Calculated properties

Within LDA (VWN), rhombohedral ZrMoN2 (space group R-3m, rhombohedral) is found to have an average DOS within approximately ±0.2 eV of the Fermi level of 0.545 states/eV per atom and a mean magnitude of the group velocity on the Fermi surface of 4.806 10⁵ m/s.

Within DFT-LDA, MnO2 (space group Fm-3m) is found to have an average DOS within approximately ±0.2 eV of the Fermi level of 0.744 states/eV per atom, a mean magnitude of the group velocity on the Fermi surface of 1.396 10⁵ m/s, a spin polarisation near the Fermi level of -94.33 % and a maximum local spin moment of 0.993 Bohr magnetons. In the lab, MnO2 (P42/mnm) shows an ordered moment of 2.34 μB (for Mn).

Mg2GePBr3 (space group P4/mmm) was studied in GGA-PBEsol (remark: doubtful), where its average DOS within approximately ±0.2 eV of the Fermi level equals 0.115 states/eV per atom.

trigonal Hf2NbMoN4 (space group P3m1, trigonal) (biaxial ε∥ = -0.8%, (0001) plane) was studied in DFT-LDA, where its average DOS within approximately ±0.2 eV of the Fermi level equals 0.452 states/eV per atom.

Within r²SCAN, monoclinic HfTaMoSi6 (space group P2, monoclinic) is found to have an average DOS within approximately ±0.2 eV of the Fermi level of 0.264 states/eV per atom.

Within PBEsol+U, GdYAs2 (space group R-3m) is found to have an average DOS within approximately ±0.2 eV of the Fermi level of 0.121 states/eV per atom, a spin polarisation near the Fermi level of 8.36 % and a maximum local spin moment of 7.034 Bohr magnetons.

Within r²SCAN, tetragonal LaNi2SnPb (space group I4mm, tetragonal) is found to have an average DOS within approximately ±0.2 eV of the Fermi level of 0.753 states/eV per atom.

orthorhombic Ta2Se5 (space group Cmmm, orthorhombic) was studied in rSCAN, where its average DOS within approximately ±0.2 eV of the Fermi level equals 0.575 states/eV per atom.

TaMoN2 (space group R-3m) was studied in r²SCAN, where its average DOS within approximately ±0.2 eV of the Fermi level equals 0.645 states/eV per atom and its mean magnitude of the group velocity on the Fermi surface equals 5.503 10⁵ m/s.

rhombohedral RuIrO3 (space group R3c, rhombohedral) was studied in GGA-PBE, where its average DOS within approximately ±0.2 eV of the Fermi level equals 0.442 states/eV per atom.

PdPtZn2 (space group P4/mmm) was studied in GGA-PBEsol, where its average DOS within approximately ±0.2 eV of the Fermi level equals 0.322 states/eV per atom and its mean magnitude of the group velocity on the Fermi surface equals 7.844 10⁵ m/s.

PtGe (space group F-43m) was studied in LDA (VWN), where its average DOS within approximately ±0.2 eV of the Fermi level equals 0.425 states/eV per atom and its mean magnitude of the group velocity on the Fermi surface equals 9.361 10⁵ m/s.